Simulation summary

Mg2Cd3HgS6 (space group Cm), Bi substituting for S (next to 3 Cd and 1 Mg), 1 in 18 by GGA-PBEsol -> net spin magnetic moment per cell 1 Bohr magnetons, largest local magnetic moment (spin contribution) 0.263 Bohr magnetons
Ca2In2S5 (space group P-3m1, trigonal), free-standing 2D crystal, 2 layers thick by r2SCAN+D3(BJ) -> calculated lowest direct band-gap energy E_dir 1.227 eV
NbTi5Si6 (space group Immm), neutral C interstitial, 24-atom cell, from the pure elements by r2SCAN+SOC (remark: doubtful: it includes the strain energy of another functional's geometry) -> ΔEf 1.66 eV
YRuIn3 (space group Pm-3m), neutral In interstitial, 30-atom cell by r²SCAN -> greatest distance moved by any host atom 0.689 Å
anti-NiAs-type NbN, indium-for-niobium substitution, 1-in-18 replacement by r²SCAN -> near-Fermi-level density of states (DOS, window half-width ≈ 0.4 eV) 0.257 states/eV per atom
beta1-Ni3Si, indium-for-nickel substitution, 1-in-24 replacement by r²SCAN -> a 3.503 Å, average of the 12 shortest interatomic distances from the doping site 2.571 Å, atomic volume change ΔΩ/Ω0 3.326 %
Cs3RbPb4Br12 (space group Im-3m, cubic) by r²SCAN -> effective mass of electrons 0.23 m_0
Ba4PI5 (010) surface (space group C2/m, monoclinic), 9.7 Å thick film by r²SCAN -> CBM depth below vacuum 2.05 eV
Ge6STe5 (space group Pm, monoclinic), neutral germanium monovacancy (site 3 of 6), simulation box of 24 atoms by GGA-PBEsol -> calculated E_gap (HOMO-LUMO) 0.000 eV
TiFe3Al2 (space group P4/mmm, tetragonal) by PBEsol+DMFT -> max. long-lived d moment (PM state) 0.797 Bohr magnetons, largest instantaneous d-shell moment m_inst 1.804 Bohr magnetons
Ba4Ir2CuAu (space group Pm, monoclinic) by optPBE-vdW (remark: doubtful: it includes the strain energy of another functional's geometry) -> ΔH_mix relative to Ba2IrCu (R3m) and Ba2IrAu (R3m) -0.827 meV per atom
chalcopyrite ZnSnAs2, tungsten-for-zinc substitution, W doping level: 25% by r²SCAN -> a 5.908 Å, lattice parameter c 11.85 Å, average of the 4 shortest interatomic distances from the doping site 2.412 Å, atomic volume change ΔΩ/Ω0 2.255 %
In4AlP2Sb3 (010) surface (space group Cm, monoclinic), 8.7 Å thick film by HISS -> CBM depth below vacuum 3.71 eV
CaIrCoSi2 (100) surface (space group I-4m2, tetragonal), 5.9 Å thick film by PET-OMat-S (machine-learned potential) -> surface energy σ 1.72 J m⁻²
RuPdAs (space group F-43m, cubic), phosphorus-for-arsenic substitution, 1-in-16 replacement by r2SCAN+D3(BJ)-ATM -> near-Fermi-level density of states (DOS, window half-width ≈ 0.4 eV) 0.468 states/eV per atom
Co11Pb3Si2 (space group P4/mmm, tetragonal) by SCAN+rVV10 -> magnetic moment per atom 0.87 μB/atom
Ca4Au2Ge (10-11) surface (space group R-3m, rhombohedral), 12.9 Å thick film by r²SCAN -> surface energy σ 0.73 J m⁻²
Sb4O5Cl2 (space group P2_1/c, monoclinic), tellurium-for-chlorine substitution, 1-in-8 replacement by DSH -> calculated largest Eg near the Fermi energy 1.836 eV, calculated E_gap (HOMO-LUMO) 1.635 eV, net spin magnetic moment per cell 1 Bohr magnetons, largest local magnetic moment (spin contribution) 0.458 Bohr magnetons [experiment: undoped Sb4O5Cl2 (P21/c): band gap = 3.4 eV (powder, UV-vis absorption edge)]
Sc5Pt4Sn (space group P4/mmm, tetragonal), titanium-for-scandium substitution (site 3 of 3), 1-in-20 replacement by r²SCAN -> a 3.273 Å, lattice parameter c 17.43 Å, average of the 13 shortest interatomic distances from the doping site 3.053 Å, atomic volume change ΔΩ/Ω0 -0.684 %
Ir2Co2NiAl5 (110) surface (space group P2/m, monoclinic), 7.9 Å thick film by BEEF-vdW -> near-Fermi-level density of states (DOS, window half-width ≈ 0.2 eV) 0.605 states/eV per atom
Sb6S3Se2Te4 (space group Cm, monoclinic), free-standing 2D crystal, 2 layers thick by HSE06+D3 -> cleavage energy 0.24 J m⁻²
Ta4Rh5, (100) film, about 8 Å thick ({110} on the underlying cubic axes), with Ru for the outermost Rh by HSE -> electron work function 3.73 eV
Na2ZrCl6 (space group R-3, rhombohedral), free-standing 2D crystal, 1 monolayer by LDA -> CBM depth below vacuum 4.62 eV
CdHgSeTe (space group Pmc21), (010) surface, 7.7 Å film by r²SCAN -> surface energy σ 0.21 J m⁻²